Simulation summary

[r2SCAN, harmonic] high-temperature clinoenstatite (MgSiO3): lowest optical phonon at Γ (negative if imaginary) by r2SCAN = 118 cm⁻¹, highest phonon at Γ without the LO shift by r2SCAN = 1077 cm⁻¹, lowest phonon among the waves that double the cell (negative if imaginary) by r2SCAN = 87 cm⁻¹, most imaginary phonon (negative, or 0 if there is none) by r2SCAN = 0 cm⁻¹, top of the phonon spectrum by r2SCAN = 1159 cm⁻¹, mean phonon frequency by r2SCAN = 497 cm⁻¹ [expt.: MgSiO3 (R-3): highest zone-centre phonon = 802 cm⁻¹ (powder, 293 K, Raman spectroscopy)]
[DFT (r2SCAN)] Ni2NbGa(20-23) (P63/mmc): surface energy = 2.5 J/m2
[hybrid DFT (HSE06)] Li2TaNbO6 (R3): formation energy = -2.7 eV/atom
[DFT (r2SCAN)] MgSn2O5 (Cc): bulk modulus = 164 GPa
[DFT (r2SCAN)] SrPrCuGaO5 (Cc) (remark: 4f moments left out): magnetic moment = 0.0 μB/atom
[r2SCAN+rVV10] Lu3CuGeSe7 (P63): bulk modulus = 62 GPa
[DFT (r2SCAN)] Li2In5 (P4/mbm): magnetic moment = 0.0 μB/atom
[DFT (r2SCAN)] NdAlGe(110) (I41md): work function = 3.8 eV
[r2SCANh] Bi2W2O9 (Pbcn): electronic permittivity = 5.27, lowest optical vibration at Γ = 28 cm⁻¹, highest vibration at Γ, with the longitudinal shift = 1047 cm⁻¹
[DFT (r2SCAN)] Cu2Ga2SeS3 (C2): computed least direct gap = 1.07 eV [expt.: CuGaS1.5Se0.5 (alloy, I-42d): band gap = 2.29 eV (experimental value quoted from Samanta)]
[DFT (r2SCAN)] Cu5ZnP (P4/mmm): magnetic moment = 0.0 μB/atom
[Meep, on r2SCAN] Tl2Ir2O7 (Fd-3m): wire-grid extinction ratio at 365 nm = 12.5 dB, wire-grid transmittance at 365 nm = 68 %
[r2SCANh] SrNb6O16 (Amm2): electronic permittivity = 5.32, lowest optical vibration at Γ = -215 cm⁻¹, highest vibration at Γ, with the longitudinal shift = 964 cm⁻¹
[DFT (r2SCAN)] FeCo4 (I4/m): volume = 11 Å³/atom
[hybrid DFT (HSE06)] corundum-type Mg4Ta2O9: lattice thermal conductivity along a at 300 K by the Boltzmann equation in HSE06 = 6.86 W/(m K), lattice thermal conductivity along b at 300 K by the Boltzmann equation in HSE06 = 6.86 W/(m K), lattice thermal conductivity along c at 300 K by the Boltzmann equation in HSE06 = 7.85 W/(m K), free path beyond which half of the heat is carried at 300 K by the Boltzmann equation in HSE06 = 57.0 nm, mean lattice thermal conductivity with one isotope of each element at 300 K by the Boltzmann equation in HSE06 = 7.23 W/(m K), share of the heat-carrying phonons' scattering that is by four-phonon collisions at 300 K by the Boltzmann equation in HSE06 = 3.9 %
[derived from Eliashberg theory (on r2SCAN's linear response, with PBEsol's spin-orbit correction)] Lu2AsTe (R-3m): depairing current density without defects = 0.00 MA/cm²